* B11 TiAu (space group P4/nmm): r²SCAN pressure coefficient of the highest-frequency mode 3.0 cm-1/GPa, Gruneisen parameter of the highest phonon mode 1.65, minimum mode Grüneisen parameter for frequencies at or above 50 cm-1 1.65, bulk modulus 155 GPa
* LuAlSi (space group Cmcm): r²SCAN ω_p (E ∥ a) 5.4 eV, b-axis plasma energy 3.4 eV, c-axis plasma frequency 4.5 eV
* PbCl2-type thorium disulfide: r²SCAN energy above the convex hull 13 meV atom⁻¹, cohesive energy E_c 6.25 eV/atom, crystal density 7.24 g cm⁻³, SOC-corrected formation energy -2.299 eV/atom; vs lab value: cohesive energy 6.15 eV per atom (heats of formation), density 7.36 g/cm³ (orthorhombic), formation enthalpy -626.3 kJ/mol (298 K)
* SrAgSeF (space group P4/nmm): r²SCAN maximum polar LO phonon wavenumber 365 cm-1
* YMgTl (space group P-62m), holes: r²SCAN + spin-orbit coupling (remark: The undoped crystal's own electrons and holes change the coefficient by 10 μV/K or more up to 10²⁰ per cm³ at 300 K, up to 10²⁰ at 600 K and up to 10²¹ at 900 K, and the second set's often at heavier doping and lower temperature too. Those values, of which some even have their sign reversed, hang on the overlap, and on giving electrons and holes the same relaxation time. r2SCAN can close a real gap. HSE06 gives these bands no gap) absolute Seebeck coefficient S(T = 300 K) at doping level N = 1e+18 cm⁻³ -27 μV/K, absolute Seebeck coefficient S(T = 300 K) at doping level N = 1e+19 cm⁻³ -27 μV/K, absolute Seebeck coefficient S(T = 300 K) at doping level N = 1e+20 cm⁻³ -21 μV/K, absolute Seebeck coefficient S(T = 300 K) at doping level N = 1e+21 cm⁻³ 25 μV/K
* Sr₆InCr(BO₃)₆ (space group R3̄), at 300 K: r²SCAN+U cutoff frequency for 50% of the phonon heat transport 57 cm-1, cutoff frequency for 90% of the phonon heat transport 137 cm-1
* silver chromium diselenide (AgCrSe₂) (space group R3m): r²SCAN net magnetic moment μ 0.8 μB per atom; vs lab value: saturation moment per atom 0.7 μB (hexagonal delafossite-type, polar R3m, single crystal, in a saturating field, pulsed-field magnetization)
* CaMoO4 (space group C2/m), holes: r²SCAN + spin-orbit coupling (remark: The holes are so heavy that they may hop rather than move in bands, which the calculation assumes) (PF/τ)_max (300 K) 3.0 ×10¹⁰ W/(m K² s), (PF/τ)_max (600 K) 5.6 ×10¹⁰ W/(m K² s), (PF/τ)_max (900 K) 6.4 ×10¹⁰ W/(m K² s)
* matlockite-type BaClF (space group P4/nmm), at 300 K: r²SCAN lattice thermal conductivity along the a axis within a single 100 nm grain 2.6 W/m-K, intragrain lattice thermal conductivity along b for a grain size of 100 nm 2.6 W/m-K, phonon thermal conductivity in the c direction inside one 100 nm grain 1.6 W/m-K
* MgCl₂·2H₂O (space group C2/m): r²SCAN+rVV10 upper limit of the phonon spectrum 3662 cm-1, ω_LO,max at Γ 3662 cm-1, average phonon frequency ⟨ω⟩ 877 cm-1, equivalent Debye temperature for the first phonon frequency moment 1682 K, widest gap in the phonon density of states 1877 cm-1, zero-point vibrational energy 163.1 meV atom⁻¹
* KNaTiO₃ (space group C2/c), at 300 K: r²SCAN median heat-carrier speed in the least thermally conductive direction 2.2 km/s, τ_median of heat carriers along the axis of smallest κ 6.4 ps
* AlTiN₂ (space group P4/mmm), at 600 K: r²SCAN (remark: metallic, and in good metals electrons carry most of the heat; by r2SCAN, their part is 55 W/(m K) at 300 K; the lattice part leaves out scattering by electrons, so may be too high) phonon thermal conductivity 11 W/m-K, κ_L (isotopically pure) 12 W/m-K, lattice thermal conductivity at a grain size of 100 nm 8.6 W/m-K, lattice heat diffusivity 2.7 mm²/s, volumetric specific heat at constant volume 4.18 MJ/(m³ K), heat-capacity-weighted mean anharmonic linewidth relative to frequency (%) 3.5
* KYTe2 (space group R-3m): r²SCAN+rVV10 energy above the convex hull 0.0 meV atom⁻¹, cohesive energy E_c 4.23 eV/atom, crystal density 4.55 g cm⁻³, SOC-corrected formation energy -1.658 eV/atom
* Na₂ZnO₂ (space group P2₁/c), at 300 K: r²SCAN a-axis phonon thermal conductivity κ_ph 2.7 W/m-K, κ_L along b 3.3 W/m-K, lattice thermal conductivity along the c axis 2.7 W/m-K
* Be₅Te₃Se₂ (space group I4̄m2), free holes: HSE06 + spin-orbit coupling (PF/τ)_max (300 K, abs(S) ≥ 100 μV/K) 2.9 ×10¹⁰ W/(m K² s), (PF/τ)_max (600 K, abs(S) ≥ 100 μV/K) 14 ×10¹⁰ W/(m K² s)
* Sr₃BiP (space group Pnma), at 300 K: r²SCAN+rVV10 phonon frequency at 50% of cumulative κ_lat (grain size 100 nm) 59 cm-1, phonon frequency at 90% of cumulative κ_lat (grain size 100 nm) 153 cm-1
* Sm₂O₂(CN₂) (space group P3̄m1), at 300 K: r²SCAN a-axis phonon thermal conductivity κ_ph 11 W/m-K, κ_L along b 11 W/m-K, lattice thermal conductivity along the c axis 5.3 W/m-K
* brookite (titanium dioxide), conduction electrons: HSE06 + spin-orbit coupling absolute Seebeck coefficient S(T = 900 K) at doping level N = 1e+18 cm⁻³ -704 μV/K, absolute Seebeck coefficient S(T = 900 K) at doping level N = 1e+19 cm⁻³ -506 μV/K, absolute Seebeck coefficient S(T = 900 K) at doping level N = 1e+20 cm⁻³ -309 μV/K, absolute Seebeck coefficient S(T = 900 K) at doping level N = 1e+21 cm⁻³ -126 μV/K
* I-Cu2MoS4 (space group I-42m), at 600 K: r²SCAN+rVV10 phonon frequency at 50% of cumulative κ_lat (grain size 100 nm) 63 cm-1, phonon frequency at 90% of cumulative κ_lat (grain size 100 nm) 129 cm-1
* Si2Se3S (space group Cm): r²SCAN+rVV10 and r²SCAN electron Fröhlich parameter α_e 0.631, electron polaron binding energy 36 meV, electron effective mass including polaronic renormalisation 0.88 m0, Fröhlich coupling constant α for holes 0.762, hole polaron binding energy 43 meV, polaron-renormalized hole effective mass 1.7 m0
* CsSb₂S₄ (space group P1̄), at 300 K: r²SCAN+rVV10 phonon thermal conductivity 0.98 W/m-K, κ_L (isotopically pure) 0.98 W/m-K, lattice thermal conductivity at a grain size of 100 nm 0.78 W/m-K, lattice heat diffusivity 0.71 mm²/s, volumetric specific heat at constant volume 1.37 MJ/(m³ K), heat-capacity-weighted mean anharmonic linewidth relative to frequency (%) 4.3
* Ba2CuO3 (space group Immm), at 300 K: r²SCAN phonon thermal conductivity 5.6 W/m-K, κ_L (isotopically pure) 5.6 W/m-K, lattice thermal conductivity at a grain size of 100 nm 3.7 W/m-K, lattice heat diffusivity 2.6 mm²/s, volumetric specific heat at constant volume 2.16 MJ/(m³ K), heat-capacity-weighted mean anharmonic linewidth relative to frequency (%) 3.1
* gallium oxychloride (GaOCl) (space group Pmmn), at 300 K: r²SCAN+rVV10 phonon thermal conductivity 9.5 W/m-K, κ_L (isotopically pure) 9.6 W/m-K, lattice thermal conductivity at a grain size of 100 nm 5.6 W/m-K, lattice heat diffusivity 4.4 mm²/s, volumetric specific heat at constant volume 2.16 MJ/(m³ K), heat-capacity-weighted mean anharmonic linewidth relative to frequency (%) 3.5
* strontium selenite (SrSeO₃) (space group Pnma): r²SCAN optical dielectric constant 3.24, vibrational part of the static dielectric constant 7.81, index of refraction 1.80, optical anisotropy Δn 0.066, electronic zero-frequency reflectivity R(0) 0.082, electronic dipole polarizability 7.82 Å³ per formula unit